DFT results

compound & space group & measured & method & bulk elastic modulus [GPa] \\
\hline
α-GeTe & - & bulk modulus 38.7 GPa (rhombohedral, ceramic, 300 K, derived from ultrasonic sound velocities) & vdW-DF3-opt2, Reuss's bound, as under hydrostatic pressure & 35 \\
body-centered cubic Rb & - & bulk modulus 2.46 GPa (bcc (Rb-I), powder, 300 K, x-ray diffraction) & revTPSS & 3 \\
bcc Na & - & bulk modulus 6.8 GPa (experimental value quoted from Kittel's table) & AM05 & 7 \\
LaAuSb$_{2}$ & P4/nmm & - & HSE06+D3 & 85 \\
bcc Li & - & bulk modulus 11.402 GPa (bcc, 298 K, annealed) & optB88-vdW & 14 \\
antifluorite Mg$_{2}$Sn & Fm$\bar{3}$m & bulk modulus 41.3 GPa (Voigt average from measured stiffnesses) & MS2 & 45 \\
HfMnIr$_{2}$ & Fm$\bar{3}$m & - & DFT (r2SCAN) & 216 \\